stannite Cu₂MnSnS₄ (I4̄2m, tetragonal), +1.5% biaxial strain in the (100) plane / WC / magnetization M 0.62 Bohr magnetons per atom [lab value: unstrained Cu2MnSnS4 (I-42m): saturation moment per atom 0.5875 μB (in a saturating field, 1.4 K, vibrating-sample magnetometry)]